At the GGA-PBE level, C15 ZrFe2 (Fd-3m) shows a spin magnetic moment of Zr of 0.41 Bohr magnetons and a spin magnetic moment of Fe of 1.89 Bohr magnetons. As measured, ZrFe2 (Fd-3m) has an ordered moment of 0.32 μB (for Zr, opposite to the moments of iron, at 4.2 K, by polarised neutron diffraction, on a single crystal) and an ordered moment of 1.56 μB (MgCu2 type, for Fe).
According to HSE, tetragonal Au2Zr (I4/mmm) has a spin magnetic moment of Zr of 0.17 Bohr magnetons.
At the r2SCAN+D3 level, AuBe5-type Ni5Zr (F-43m) shows a spin magnetic moment of Zr of 0.11 Bohr magnetons and a spin magnetic moment of Ni of 0.68 Bohr magnetons.
At the revTPSS level, hexagonal ZrCl3 (P63/mcm) (remark: it relaxed far from the starting structure) shows a spin magnetic moment of Zr of 0.00 Bohr magnetons.